Computed values

At the hybrid DFT (HSE06) level, Sn4S5Se3 in R3m shows a theoretical E_gap of 1.42 eV. Experiment gives SnS1.25Se0.75 (alloy, P-3m1) an optical gap of 1.71 eV (300 K, piezoreflectance).
According to DFT (LDA), a nanosheet of PtNiS2 in R3m (1L) has an electronic density of states near the Fermi level (within about 0.2 eV) of 0.565 states/eV per atom.
At the DFT-PBEsol level, NbS2 in P42/mnm shows a lattice constant a of 6.000 Å, a lattice constant c of 3.290 Å, a ρ of 4.403 g/cm3, an avg. NN distance r_NN of 2.410 Å and a shortest interatomic distance of 2.410 Å. Measurements on NbS2 (rhombohedral, R3m) find a density of 4.4 g/cm³ (298 K).
At the DFT-PBE level, the (110) surface of ScGaAl2N4 in P4mm (4.3 Å film) shows an electron affinity of 3.12 eV.
At the DFT-PBEsol level, CoNi4Al5 in Cmmm shows an atomic volume of 11.6 Å³/atom.
At the DFT-PBE level, Hf4C3N in R-3m shows an enthalpy of formation of -1.25 eV atom⁻¹.
According to DFT-PBEsol, a (100) slab of VNbO4 in I-4m2 (d_slab = 3.9 Å) has a net spin moment of 0.33 μB per atom.
According to DFT-PBE, B replacing C (B(C)) in MgC2 in I4/mmm (1 of 16 replaced) has a theoretical width of the largest electronic gap close to E_F of 0.409 eV and a theoretical HOMO-LUMO gap of 0.409 eV.
According to WC, FeAu7 in I4/mmm has an electronic density of states near the Fermi level (within about 0.4 eV) of 0.681 states/eV per atom and a highest spin magnetic moment among all atomic sites of 3.214 Bohr magnetons.
According to r²SCAN+D4, a (110) slab of zinc-blende GaSb in F-43m (d_slab = 11.0 Å) has an electron affinity of 3.99 eV. When it is measured, the electron affinity is 4.06 eV (single crystal, (110) face, photoelectric threshold minus gap).
According to DFT-PBEsol, Nb replacing vanadium (Nb(V)) in TaV4Mo in F-43m (1 of 16 replaced) has a lattice constant a of 7.028 Å, an average nearest-neighbor distance at the 6-coordinate dopant site of 2.525 Å and a relative change in volume per atom of 1.554 %.
At the HSEsol level, a nanosheet of BiSb5Te9 in Cm (number of layers: 2) shows an electron affinity of 4.39 eV.
According to DFT (r2SCAN), a neutral Ru-on-Ni antisite (Ru(Ni)) in Ru3Ni in P-6m2 (biaxially strained by +1% in the (0001) plane, cell of 36 atoms) has an electronic density of states near the Fermi level (within about 0.4 eV) of 1.018 states/eV per atom.
According to PET-OMat-S (machine-learned potential), Sc3In4GaBAl3N12 in P3 has an enthalpy of formation of -0.77 eV atom⁻¹.
At the DFT-PBE level, Co replacing Ni (Co(Ni)) in NiAl in P4/mmm (-1% biaxial strain in the (001) plane, 1/16 doping) shows a ΔE_sub of 0.20 eV.
According to DFT-PBEsol, FeAsS in P21/c has an atomic volume of 13.9 Å³/atom. As measured, FeAsS (P21/c) has a volume of 14.62 Å³/atom (diffraction).
According to DFT-PBE, cubic GaN has a theoretical E_gap of 1.89 eV. Measurements on GaN (F-43m) find a band gap of 3.23 eV (zincblende, direct, modulated photoreflectance).
According to DFT (LDA), Ag5In3 in P-3m1 (remark: doubtful: it includes the strain energy of another functional's geometry) has an enthalpy of formation of 0.13 eV atom⁻¹.
According to Stillinger-Weber (force field), Cd5S3SeTe in R3m (remark: without LO-TO splitting) has a highest phonon wavenumber at q = 0 (without LO–TO splitting) of 367 cm⁻¹.
According to DFT-PBE, the (001) surface of SnF2 in P41212 (10.7 Å film) has an ionization energy of 5.60 eV.
According to WC, Ta3B4 in Immm has an electronic density of states near the Fermi level (within about 0.2 eV) of 0.261 states/eV per atom.
At the DFT-PBE level, a nanosheet of ScCl3 shows an ionization energy of 8.21 eV.
At the DFT-PBEsol level, a (110) thin film of Sn (~12 Å thick, outermost Sn replaced by In) shows an electronic density of states near the Fermi level (within about 0.2 eV) of 0.640 states/eV per atom.
According to PET-MAD-S 1.6 (machine-learned potential), Be4Zn6Se3STe6 in Pm has a θ_D^el of 266.2 K.